DFT results

With LDA, we obtain for chalcopyrite CuBS₂ an atomic volume of 13.5 Å3/atom. Calculations on hexagonal Sc₃AgAl₃Ge₂ in P6̄2m with r²SCAN yield an atomic volume of 18.0 Å3/atom. With MACE-MPA-0 (machine-learned potential), we obtain for chalcopyrite CuGaTe₂ an atomic volume of 28.3 Å3/atom. Calculations on W2Nb in Cmcm (+1.2% biaxial strain in the (100) plane) with HSE yield an atomic volume of 16.6 Å3/atom. With r²SCAN, we obtain for hexagonal YPt₂Ga₃ in P6/mmm an atomic volume of 17.4 Å3/atom. With GGA-PBEsol, we obtain for L12 CrPt₃ ((001) in-plane biaxial strain of +1.5%) an atomic volume of 14.6 Å3/atom. When unstrained CrPt3 (Pm-3m) is measured, the volume is 14.52 Å³/atom (diffraction). With MACE-MPA-0+D3(BJ) (machine-learned potential), we obtain for monoclinic BaSrSc₂Se₆ in Cm an atomic volume of 28.1 Å3/atom. Calculations on ZrGaAl2 in I4/mmm with SCAN yield an atomic volume of 17.3 Å3/atom. Calculations on monoclinic Na₂HOCl in P2₁/m with SevenNet-l3i5 (machine-learned potential) yield an atomic volume of 16.0 Å3/atom. Calculations on LuGa2N3 in Imm2 with SevenNet-0+D3(BJ) (machine-learned potential) yield an atomic volume of 13.1 Å3/atom. With MS1, we obtain for orthorhombic Mg₂SiO₄ in Cmc2₁ (at p = 15 GPa) an atomic volume of 8.2 Å3/atom. When Mg2SiO4 (Pnma) at ambient pressure is measured, the volume is 10.37 Å³/atom (295 K, diffraction). Calculations on NiAs-type PtSn in P6₃/mmc ((112̄0) in-plane biaxial strain of +1.6%) with WC yield an atomic volume of 20.6 Å3/atom. Experimentally, unstrained PtSn (P63/mmc) has a volume of 19.81 Å³/atom (diffraction). With r2SCAN+D3(BJ)-ATM, we obtain for orthorhombic Ti₂VSi₃ in Amm2 (at p = 12 GPa) an atomic volume of 12.8 Å3/atom. Calculations on D1a MoNi₄ ((001) in-plane biaxial strain of +3%) with GGA-PBEsol yield an atomic volume of 11.5 Å3/atom. Experimentally, unstrained MoNi4 (I4/m) has a volume of 11.66 Å³/atom (diffraction). With SevenNet-l3i5+D3(BJ) (machine-learned potential), we obtain for monoclinic SO₃ in P2₁/c an atomic volume of 13.6 Å3/atom. As measured, it has a volume of 13.78 Å³/atom (diffraction). Calculations on Ga4PSb3 in Cm (-2.4% biaxial strain in the (001) plane) with CHGNet 0.3.0 (machine-learned potential) yield an atomic volume of 26.6 Å3/atom.